First-principles data

crystal  symmetry  system  functional  remark  result  observed
CaSeS  Cmcm  -  DFT (LDA)  -  density of states within about 0.2 eV of the Fermi level 0.147 states/eV per atom  -
Nb2MnO6  C2/m  -  DFT (LDA)  -  theoretical band gap 0.85 eV  -
TaB2  I4_1/amd  -  DFT-PBEsol  -  bulk modulus 321 GPa  TaB2 (AlB2-type hexagonal, P6/mmm): bulk modulus = 336.3 GPa (powder, equation of state from high-pressure X-ray diffraction)
SrMgZn2F8  Cmmm  +0.8% biaxial strain in the (001) plane  DFT-PBEsol  -  lowest optical phonon at the zone centre (negative if imaginary) 36.66 cm⁻¹; mean electronic relative permittivity 2.322; long-wavelength refractive index (mean over directions) 1.524  -
La2Ni2GaAs  P-6m2  -  DFT-PBEsol  -  bulk modulus 93 GPa  -
KHO  Cmc2_1  -  r2SCAN+D3(BJ)+SOC  -  volume 13.2 Å³/atom  KHO (P21/c): volume = 14.04 Å³/atom (diffraction)
BiYSr2O6  C2/m  -  DFT-r2SCAN  doubtful  hole mass (harmonic mean over directions) 1.671 m_e  -
Al5As2Sb3  R-3m  -  MACE-MPA-0 (machine-learned potential)  -  elastic constant C44 43.01 GPa; Poisson's ratio (Hill average) 0.296; longitudinal speed of sound in a polycrystal 4.429 km/s; transverse speed of sound in a polycrystal 2.386 km/s; elastic Debye temperature 285.4 K  -
RhMgF6  R-3  -  vdW-DF-C09  -  net magnetic moment 0.12 μB/atom  -
rhombohedral Bi2Se3  R-3m  uniaxially strained by +1.2% along [11-20]  DFT (LDA)  -  volume 27.4 Å³/atom  unstrained Bi2Se3 (R-3m): volume = 28.38 Å³/atom (diffraction)
AuPdV2S4  P-3m1  -  LDA (VWN)  -  theoretical band gap 0.00 eV  -
CsFr3At4  Im-3m  -  r2SCAN+D3(BJ)-ATM  -  static dielectric constant 7.1  -
KBC  P6_3/mmc  -  DFT (LDA)  doubtful: it includes the strain energy of another functional's geometry  formation energy 0.10 eV/atom  -
K3ZnF6  P-1  -1.5% biaxial strain in the (001) plane  DFT-r2SCAN  -  lattice constant a 5.898 Å; lattice constant b 5.905 Å; lattice constant c 6.353 Å; density 3.057 g/cm³; mean distance to the nearest neighbour 2.138 Å; shortest distance from F to its first shell of neighbours 1.924 Å  -
AlBNP  Pmc2_1  -  MACE-MPA-0 (machine-learned potential)  -  formation energy -0.57 eV/atom  -
MnCaSe2O8  C2/m  fixed CaMnS2O8 cell  DFT-HSE06  -  net magnetic moment 0.42 μB/atom  -
IrScLiP  F-43m  -  DFT-r2SCAN  -  mean electron effective mass 0.14 m_e  -
MgSb4O8  P-1  -  r2SCAN+D3(BJ)-ATM  -  mean electron effective mass 1.10 m_e  -
GeTe  R-3m  -  MVS  -  density of states within about 0.2 eV of the Fermi level 0.051 states/eV per atom  -
Ga2Al3P3As2  Imm2  -  DFT-r2SCAN  -  density 3.603 g/cm³; mean distance to the nearest neighbour 2.383 Å; lattice constant a 3.925 Å; lattice constant b 19.62 Å; lattice constant c 5.546 Å; mean distance from the As site to its 4 nearest neighbours 2.442 Å  -
AgRu2Mg3  P4/mmm  -  DFT-PBEsol  -  volume 15.9 Å³/atom  -
Mg4GeSe5  I4/m  -  DFT-HSE06  -  lowest optical phonon at the zone centre (negative if imaginary) -67.37 cm⁻¹  -
LaCaCsI6  P312  -  r2SCAN+SOC  -  volume 54.3 Å³/atom  -
Ni4HfMg  F-43m  -  MACE-MPA-0 (machine-learned potential)  -  volume 13.3 Å³/atom  -
ZrIn2F6  C2/m  -  DFT-r2SCAN  -  lattice constant a 6.876 Å; lattice constant b 7.637 Å; lattice constant c 7.090 Å; density 4.144 g/cm³; mean distance to the nearest neighbour 2.125 Å; β of the conventional cell 110.6 °  -
KRbSb2F8  C2  -  DFT-PBEsol  doubtful  hole mass (harmonic mean over directions) 4.469 m_e  -
CuPN2  I-42d  -  HISS  -  theoretical smallest direct gap 4.388 eV  -
NaDyS2  R-3m  -  TM  -  volume 21.9 Å³/atom  -
CuRhZrSc  F-43m  (001) in-plane biaxial strain of +1.5%  vdW-DF3-opt2  -  theoretical band gap 0.00 eV  -
GaInSe2  Cm  -  PBEsol on HSE06 bands + spin-orbit coupling  -  electron mobility at 300 K (mean over directions) 316.9 cm²/(V s); hole mobility at 300 K (mean over directions) 105.4 cm²/(V s)  -
YSbS3  P2_1/m  -  DFT-PBEsol  -  volume 22.3 Å³/atom  -
SnInNb4Hf4  Cmmm  -  DFT-PBEsol  -  theoretical band gap 0.00 eV  -